DFT results

O1 Se2 W1 [P4/mmm, tetragonal]; HSE (remark: doubtful: the cell and its end members may not have kept one structure); enthalpy of mixing ΔH_mix from the Pm-3m end members WO3 and WSe3 -15.38 meV/atom
Bi1 Br6 Cs1 Sr1 [P312, trigonal], -0.8% biaxial strain parallel to (11-20); GGA-PBEsol; strain-induced change in total energy 0.147 meV/atom; average in-plane stress (σxx + σyy)/2 (tensile > 0) -0.068 GPa
Au2 Mg1 Sc1 [P4/mmm, tetragonal]; r²SCAN; bulk resistivity at room temperature 13.9 μΩ·cm
Cd1 Cl8 Hg1 Pd1 Rb2 [Cm, monoclinic]; PET-OMat-S (machine-learned potential) (remark: doubtful: the cell and its end members may not have kept one structure); enthalpy of mixing ΔH_mix from the C2/m end members Rb2PdHg2Cl8 and Rb2PdCd2Cl8 4.241 meV/atom
Ca2Au2AsP [P3m1], +1.8% shear strain between [0001] and [11-20]; HSE (remark: doubtful); strain-induced change in total energy 0.503 meV/atom; stress in shear 0.421 GPa
Co1 In1 Ni1 Sc1 [F-43m, cubic]; HSE (remark: without LO-TO splitting); highest-frequency Γ mode without LO–TO splitting 249 cm⁻¹
Cr1 Ru1 Ta1 Zr1 [P4mm, tetragonal]; HSE; lowest optical phonon frequency at Γ (imaginary shown as negative) 123.0 cm⁻¹
Hg1 S3 Se1 Zn3 [R3m, rhombohedral]; GGA-PBEsol; V/N 21.4 Å³/atom
As3 Mg2 P1 Sn2 [C2, monoclinic]; r²SCAN; mean interatomic distance between tin and its 4 nearest neighbouring atoms 2.594 Å
La1 Ti3 [Cmmm, orthorhombic], in the unit cell of LaSc3; HSE; magnetization M 1.54 μB/atom
zinc orthovanadate (Zn3V2O8) [P-1, triclinic]; PBE0; V/N 12.6 Å³/atom
Heusler FeCo2In [Fm-3m]; r²SCAN+rVV10; V/N 13.0 Å³/atom; vs observed: volume = 11.67 Å³/atom (diffraction)
KLa2FeO6 [R-3]; PBEsol+U; magnetization M 0.30 μB/atom
Al5AgSe8 [F-43m]; GGA-PBEsol; directionally averaged hole effective mass (harmonic mean) 0.685 m_e; Hill-averaged shear modulus GH 26.39 GPa; E_VRH 70.64 GPa; single-crystal elastic constant C11 90.81 GPa; single-crystal elastic constant C12 64.00 GPa; single-crystal elastic constant C44 41.42 GPa
ruthenium oxide (RuO2) [Pa-3, cubic]; SCAN; density of states within about 0.4 eV of the Fermi energy 0.518 states/eV per atom
As2 O7 Sc2 Sr1 [R32, rhombohedral]; r²SCAN+D3(BJ); static k value 7.1